{"formula": "ordered MgS0.2Te0.8", "sg": "I-4m2, No. 119", "xc": "PET-MAD-S 1.6+D3(BJ) (machine-learned potential)", "remark": "without LO-TO splitting", "top zone-centre optical mode [cm-1]": 334}
{"formula": "Sc4FeTe", "sg": "C2/c, No. 15", "xc": "DFT (PBEsol)", "remark": "without LO-TO splitting", "top zone-centre optical mode [cm-1]": 276}
{"formula": "Cd3Hg2S4Te", "sg": "Imm2, No. 44", "xc": "DFT (PBEsol)", "remark": "without LO-TO splitting", "top zone-centre optical mode [cm-1]": 268}
{"formula": "Sc3AuAl2", "sg": "P4/mmm, No. 123", "xc": "PET-OMat-S (machine-learned potential)", "remark": "without LO-TO splitting", "top zone-centre optical mode [cm-1]": 270}
{"formula": "SrCoNiP2", "sg": "I-4m2, No. 119", "xc": "DFT (PBEsol)", "remark": "without LO-TO splitting", "top zone-centre optical mode [cm-1]": 360}
{"formula": "Na5HCl4", "sg": "R-3m, No. 166", "xc": "PET-OMat-S+D3(BJ) (machine-learned potential)", "remark": "without LO-TO splitting", "top zone-centre optical mode [cm-1]": 732}
{"formula": "CaPdBN", "sg": "P4/nmm", "xc": "PET-MAD-S 1.6 (machine-learned potential)", "remark": "without LO-TO splitting", "top zone-centre optical mode [cm-1]": 1370}
{"formula": "Zr3NO", "sg": "R-3, No. 148", "xc": "DFT (PBEsol)", "remark": "without LO-TO splitting", "top zone-centre optical mode [cm-1]": 523}
{"formula": "Sc5MoN6", "sg": "C2/m", "xc": "PET-OMat-S (machine-learned potential)", "remark": "without LO-TO splitting", "top zone-centre optical mode [cm-1]": 613}
{"formula": "Ti5GaSb2", "sg": "I4/mcm, No. 140", "xc": "DFT (PBEsol)", "remark": "without LO-TO splitting", "top zone-centre optical mode [cm-1]": 332}
{"formula": "In4AlP4Sb", "sg": "Cm, No. 8", "xc": "MACE-MPA-0 (machine-learned potential)", "remark": "without LO-TO splitting", "top zone-centre optical mode [cm-1]": 406}
{"formula": "CaMnRuGe2", "sg": "I-4m2, No. 119", "xc": "PET-OMat-S (machine-learned potential)", "remark": "without LO-TO splitting", "top zone-centre optical mode [cm-1]": 261}
{"formula": "YNi2Al2", "sg": "I4/mmm", "xc": "PET-OMat-S (machine-learned potential)", "remark": "without LO-TO splitting", "top zone-centre optical mode [cm-1]": 335}
{"formula": "LaNbMnGe2", "sg": "I-4m2", "xc": "PET-OMat-S (machine-learned potential)", "remark": "without LO-TO splitting", "top zone-centre optical mode [cm-1]": 239}
{"formula": "Ta7Rh6", "sg": "R-3m", "xc": "PET-MAD-S 1.6 (machine-learned potential)", "remark": "without LO-TO splitting", "top zone-centre optical mode [cm-1]": 330}
{"formula": "Sc6Ru5Ge", "sg": "Immm, No. 71", "xc": "SevenNet-0 (machine-learned potential)", "remark": "without LO-TO splitting", "top zone-centre optical mode [cm-1]": 259}
{"formula": "AgAuTe", "sg": "C2/m, No. 12", "xc": "DFT (PBEsol)", "remark": "without LO-TO splitting", "top zone-centre optical mode [cm-1]": 186}
{"formula": "KN3", "sg": "R-3m", "xc": "optB88-vdW", "remark": "without LO-TO splitting", "top zone-centre optical mode [cm-1]": 2007, "measured": "KN3 (I4/mcm): highest zone-centre phonon = 2002 cm⁻¹ (infrared)"}
{"formula": "BaSr3Sb2O", "sg": "I4mm, No. 107", "xc": "SevenNet-l3i5 (machine-learned potential)", "remark": "without LO-TO splitting", "top zone-centre optical mode [cm-1]": 275}
{"formula": "SnGeSi4", "sg": "I-4m2, No. 119", "xc": "DFT (PBEsol)", "remark": "without LO-TO splitting", "top zone-centre optical mode [cm-1]": 461}
{"formula": "RbClF", "sg": "I4/mmm, No. 139", "xc": "SevenNet-l3i5 (machine-learned potential)", "remark": "without LO-TO splitting", "top zone-centre optical mode [cm-1]": 391}
{"formula": "MgIrGe", "sg": "P-62m, No. 189", "xc": "SevenNet-0 (machine-learned potential)", "remark": "without LO-TO splitting", "top zone-centre optical mode [cm-1]": 249}
{"formula": "Ti5TaIn4", "sg": "P4/mmm, No. 123", "xc": "DFT (PBEsol)", "remark": "without LO-TO splitting", "top zone-centre optical mode [cm-1]": 244}
{"formula": "Sr2Au2Bi", "sg": "Cmmm", "xc": "DFT (PBEsol)", "remark": "without LO-TO splitting", "top zone-centre optical mode [cm-1]": 128}